PBE+rVV10L run on trigonal tellurium (remark: doubtful: the gap is so narrow that the bands may be crossed or inverted) finished: calculated E_g (direct) = 0.046 eV [lab value: band gap 0.33 eV]
vdW-DF2 run on SrCaSi (space group Pnma, no. 62), +2% equibiaxial strain in (001), other strain components zero finished: calculated E_g (direct) = 0.538 eV
HSE06@PBE run on SnSi5C6 (space group P3m1, no. 156), under 15 GPa pressure finished: calculated E_g (direct) = 3.470 eV
DFT (LDA) run on alpha-cristobalite silicon(IV) oxide (space group P41212, no. 92), uniaxial strain ε = -1% along [001] finished: calculated E_g (direct) = 5.417 eV [lab value: unstrained SiO2 (P42/mnm): optical gap 8.75 eV (single crystal, 290 K, optical absorption threshold)]
DFT (PBEsol) run on GeSi2N4 (space group P21/m, no. 11), +2% equibiaxial strain in (001), other strain components zero finished: calculated E_g (direct) = 3.643 eV
GLLB-SC run on CuAgBr2 (space group R3m, no. 160), uniaxial strain ε = -3% along [0001] finished: calculated E_g (direct) = 2.073 eV
PBE+D3(BJ) run on α-plumbous oxide (space group P4/nmm, no. 129), -1.5% equibiaxial strain in (001), other strain components zero finished: calculated E_g (direct) = 2.071 eV [lab value: unstrained PbO (P4/nmm): smallest direct gap 2.84 eV (300 K, optical absorption)]
vdW-DF-cx run on Hf3N2O3 (space group Cmcm), -2.25% uniaxial strain along [100], other dimensions held finished: calculated E_g (direct) = 3.446 eV
DFT (PBE) run on ordered MgS0.2Te0.8 (space group R3m, no. 160) finished: calculated E_g (direct) = 1.827 eV
LDA (VWN) run on 4H-carborundum, -2.4% (0001) biaxial strain finished: calculated E_g (direct) = 3.191 eV [lab value: unstrained SiC (cubic, F-43m): smallest direct gap 6.0 eV (300 K)]
hybrid DFT (HSE06) run on Ge2ZrTiO6 (space group P4/mmm) finished: calculated E_g (direct) = 2.724 eV
HSEsol run on ordered Sn0.5Ge0.5O (space group Pmn21, no. 31) finished: calculated E_g (direct) = 2.815 eV
HSE06@PBE run on Bi4NO4Br (space group C2/m, no. 12), uniaxial strain ε = -4.5% along [010] finished: calculated E_g (direct) = 1.458 eV
DFT (PBE) run on 4H-Ge (space group P63/mmc), at 6 GPa (remark: doubtful: the gap is so narrow that the bands may be crossed or inverted) finished: calculated E_g (direct) = 0.095 eV
DFT (LDA) run on BaSrTi2O6 (BST 50/50) (space group Amm2, no. 38) finished: calculated E_g (direct) = 2.175 eV [lab value: BaSrTi2O6 (alloy, Pm-3m): smallest direct gap 3.96 eV (film, optical transmittance)]
DFT (r2SCAN) run on ScNbO4 (space group P-4m2) finished: calculated E_g (direct) = 2.550 eV [lab value: ScNbO4 (P2/c): optical gap 4.8 eV (from a fit with excitons, not a Tauc plot, at room temperature, by diffuse reflectance, on a powder)]